Calculated properties

We ran r2SCAN+U on tetragonal SrCe3V4O16 in P-4m2, No. 115 and found that its ΔE_f is -3.1 eV/atom.
We ran r2SCAN on cubic Co4AlS8 in F-43m, No. 216 and found that its atomic volume is 17 Å^3/atom.
We ran r2SCAN on Ti6PdAl3 in P21/m and found that its total magnetic moment per atom is 0.0 μB/atom.
We ran r2SCAN on Ni2AuZn in P4/mmm and found that its Ni–Au nearest-neighbor distance is 2.61 Å and its Ni–Zn nearest-neighbor distance is 2.61 Å.
We ran r2SCAN+rVV10 on triclinic C10H22Cl2CuN2O8S2 in P-1, No. 2 and found that its N–H nearest-neighbor distance is 1.02 Å, its H–C nearest-neighbor distance is 1.09 Å, its O–Cl nearest-neighbor distance is 1.45 Å, its C–S nearest-neighbor distance is 1.81 Å and its N–Cu nearest-neighbor distance is 2.03 Å.
When monoclinic iodine pentachloride in Pm, No. 6 is calculated with r2SCAN+rVV10, the average Bader charge of I is 1.13 e and the average Bader charge of Cl is -0.23 e.
We ran r2SCAN on Sr2Cu2CoO2S2 in I4/mmm and found that its magnitude of e²qQ/h at the S site is 1.50 MHz and its highest zero-field quadrupole resonance frequency of the S nuclei is 0.859 MHz.
When orthorhombic Ba2V2TeO10 in Pbca, No. 61 is calculated with r2SCAN, the E_hull is 0.0 meV atom⁻¹, the energy of cohesion is 5.47 eV/atom, the volumetric mass density is 5.23 g/cm³ and the ΔH_f (incl. SOC) is -2.525 eV/atom.
When orthorhombic TiMn5Co6 in Immm, No. 71 is calculated with r2SCAN, the magnetic moment on the titanium atom is -0.64 μB.
When Yb2HfH8 in Imm2 is calculated with r2SCAN, the r2SCAN band gap before spin-orbit correction is 0.13 eV.
When monoclinic AgInAs2O7 in C2/c, No. 15 is calculated with r2SCAN, the V_zz(Ag) is 9.74 ×10²¹ V/m², the asymmetry parameter of the electric field gradient at Ag is 0.20, the V_zz(In) is 2.16 ×10²¹ V/m², the asymmetry parameter of the electric field gradient at In is 0.90, the magnitude of e²qQ/h at the In site is 40.3 MHz and the highest zero-field quadrupole resonance frequency of the In nuclei is 6.25 MHz.
Experimentally, Tl2P2S6 (Immm) has a volume of 24.65 Å³/atom (diffraction). When orthorhombic Tl2P2S6 in Immm, No. 71 is calculated with r2SCAN, the atomic volume is 26 Å^3/atom.
We ran r2SCAN on rhombohedral ScCrN2 in R-3m, No. 166 and found that its electron density-of-states effective mass is 4.5 m_e, its 300 K effective density of conduction-band states N_C is 2.4e+20 cm^-3, its energy of the next same-spin conduction band above the lowest conduction band is 0.00 eV, its hole effective mass m_p* is 1.2 m_e, its valence band DOS mass is 1.3 m_e and its valence band effective density of states N_v at room temperature is 3.9e+19 cm^-3.
When tetragonal ScZrRuCu in P4mm, No. 99 is calculated with r2SCAN, the Re(ε) at 633 nm is 2.6 and the imaginary relative permittivity (2nk) at 633 nm is 18.
When Ra2LaAg5S6 in C2/m is calculated with r2SCAN+rVV10, the computed minimum direct band gap is 1.80 eV and the computed band gap with SOC is 1.74 eV.
We ran r2SCAN on cubic HfZrCoNi in F-43m, No. 216 and found that its Re(ε) at 633 nm is 0.01 and its imaginary relative permittivity (2nk) at 633 nm is 17.
We ran r2SCAN on tetragonal MgPdGa5 in P4/mmm, No. 123 and found that its average Bader charge of Mg is 1.62 e, its average Bader charge of Pd is -0.92 e and its average Bader charge of Ga is -0.14 e.
We ran r2SCAN on rhombohedral Cs2TlAl3F12 in R-3m, No. 166 and found that its computed minimum direct band gap is 6.26 eV and its computed band gap with SOC is 5.61 eV.
We ran r2SCAN+U on triclinic BaCr2(SeO3)4 in P-1, No. 2 and found that its K_0 is 57 GPa.
When orthorhombic Sr2InSi in Amm2, No. 38 is calculated with r2SCAN (remark: metallic, and in good metals electrons carry most of the heat), the Wiedemann–Franz estimate of κ_e at room temperature is 13 W/(m K), the bulk modulus divided by modulus of rigidity is 1.33, the speed of longitudinal sound waves is 4.27 km s⁻¹, the transverse wave speed c_T is 2.62 km s⁻¹, the mean sound speed is 2.89 km s⁻¹, the Debye temperature (Θ_D) is 271 K and the minimal lattice thermal conductivity (k_min) is 0.52 W/(m K).
When triclinic C10H14F6N2O4V2 in P-1, No. 2 is calculated with r2SCAN+rVV10, the magnetic moment on the vanadium atom is 0.72 μB.
We ran r2SCAN on tetragonal Ca2Rh3AlSi4 in P-4m2, No. 115 and found that its elastic constant C11 is 155 GPa, its elastic constant C12 is 98.0 GPa, its elastic constant C13 is 108 GPa, its elastic constant C33 is 191 GPa, its elastic constant C44 is 53.6 GPa and its elastic constant C66 is 33.8 GPa.
When the 237Np Mössbauer spectrum of K3Ce2NpSe6 in C2/m is calculated with r2SCAN+rVV10, the neptunium isomer shift referenced to NpAl2 is 23 mm/s.
When Ag2AlTeSe4 in P1 is calculated with r2SCAN+rVV10, the elastic constant C45 is 1.1 GPa, the elastic constant C46 is -1.0 GPa and the elastic constant C56 is -2.3 GPa.